Compound, Space group, Case, measured, Method, Volume [Å³/atom]
smithsonite (ZnCO3), -, -, volume 9.39 Å³/atom (diffraction), WC, 9.3
ZrTe2, P63/mmc, -, -, DFT (LDA), 28.5
SiO2, Fd-3m, +1.2% uniaxial strain along [111], unstrained SiO2 (Fd-3m): volume 15.04 Å³/atom (diffraction), DFT (LDA), 17.1
In2YAlN4, Pm, -, -, PET-OMAD-S (machine-learned potential), 14.6
AlBNP, P-6m2, -, -, rVV10, 16.2
WTaGe2Si2, P4mm, -, -, PET-MAD-S 1.6 (machine-learned potential), 14.6
AlTaO4, C2/m, -, volume 11.73 Å³/atom (diffraction), MACE-MPA-0 (machine-learned potential), 12.2
Li2HfO3, C2/m, +1% biaxial strain in the (001) plane, -, PET-OMAD-S (machine-learned potential), 10.6
SnSi3, Fmm2, -1.5% biaxial strain in the (010) plane, -, DFT-PBEsol, 24.1
Hf4Al2CN, P-3m1, +0.5% biaxial strain in the (0001) plane, -, DFT (LDA), 15.5
SnGe3S4, C2/m, -3% biaxial strain in the (001) plane, -, DFT-PBEsol, 19.5
thortveitite-type Cd2V2O7, -, -1.2% biaxial strain in the (001) plane, "unstrained Cd2V2O7 (P-1): volume 12.79 Å³/atom (296 K, diffraction)", DFT-r2SCAN, 14.1